Calculated properties

crystal & symmetry & case & theory & remark & average volume per atom [Å3/atom] & experiment \\
\hline
Ti₂Au & I4/mmm & - & r2SCAN & - & 17.0 & - \\
Rh₂In₂Sn & P-3m1 & - & GAM & - & 20.2 & - \\
Ti₂PtPdIn₂ & P-6m2 & - & HSE06 & - & 17.2 & - \\
Ca₄N₂ClI & P-6m2 & -3% uniaxial strain along [11-20] & PET-OMat-S (machine-learned potential) & - & 20.9 & - \\
CdO & Fm-3m & +2.4% biaxial strain in the (001) plane & BLYP & - & 14.5 & unstrained CdO (Fm-3m): volume = 12.94 Å³/atom (diffraction) \\
MgHg₃S₄ & C2/m & - & r2SCAN+rVV10+SOC & - & 21.0 & - \\
Mo₃TiV₂C₆ & P3m1 & - & PET-OMAD-S (machine-learned potential) & - & 9.6 & - \\
Sc₂InAlN₄ & P4mm & +2.25% biaxial strain in the (001) plane & PBEsol & - & 11.2 & - \\
TaNi & P2₁/m & - & LDA & - & 13.6 & - \\
FeNi₃Al₄ & P4/mmm & +1.2% biaxial strain in the (100) plane & PBEsol & - & 11.8 & - \\
rhombohedral Bi₂Te₃ & - & -1.5% uniaxial strain along [11-20] & r2SCAN+D3(BJ) & - & 34.8 & unstrained Bi2Te3 (R-3m): volume = 33.87 Å³/atom (diffraction) \\
LaAgSi & I4₁md & -2.4% biaxial strain in the (001) plane & PET-MAD-S 1.6 (machine-learned potential) & - & 22.9 & - \\
Ag₂Al₂SSe₃ & C2 & - & LDA & - & 22.5 & - \\
MoWO₆ & Cmm2 & - & AM05 & - & 14.0 & - \\
SiSnGe₂O₈ & Imm2 & - & PBEsol & - & 9.7 & - \\
ZnCu₂ & Fd-3m & - & optPBE-vdW & - & 13.7 & - \\
MgHgTe₂ & Amm2 & - & r2SCAN & - & 34.6 & - \\
Be₂Zn₃S₄Se & I-4m2 & - & PET-OMat-S (machine-learned potential) & - & 18.4 & - \\
MgIrGa & I4mm & +1% biaxial strain in the (001) plane & PBEsol & - & 15.1 & - \\
HgNi & Pm-3m & -0.75% biaxial strain in the (001) plane & r2SCAN & - & 15.0 & unstrained HgNi (P4/mmm): volume = 13.98 Å³/atom (diffraction) \\
LuCoPO & P4/nmm & -0.75% biaxial strain in the (001) plane & PBEsol & - & 13.3 & - \\
CH₄ & C2/c & at 4 GPa & rVV10 & - & 6.4 & - \\
ZnCuO₂ & P4/mmm & - & vdW-DF-C09 & - & 9.5 & - \\
TiNb₂CN₂ & P3m1 & - & BEEF-vdW & - & 10.9 & - \\
Pd₃In & Pm-3m & - & SCAN & - & 15.8 & - \\
Nb₃Ir & Pm-3n & - & LDA & - & 16.3 & volume = 16.92 Å³/atom (diffraction) \\
VRu2Cd & Fm-3m & at 10 GPa & MS2 & - & 14.0 & - \\
LiSO₃F & C2/m & - & CHGNet 0.3.0+D3(BJ) (machine-learned potential) & - & 12.2 & volume = 13.50 Å³/atom (diffraction) \\
Hg4SSe3 & Cm & - & Stillinger-Weber (force field) & - & 27.3 & - \\
NaAl₂S₃I & Cm & -1.5% biaxial strain in the (001) plane & mBEEF & doubtful: the cell may not be fully relaxed & 26.2 & - \\
V₂TiSiC₄ & P3m1 & - & HSE06 & - & 11.3 & - \\
NOIF₄ & I4cm & at 3 GPa & vdW-DF-cx & - & 14.8 & - \\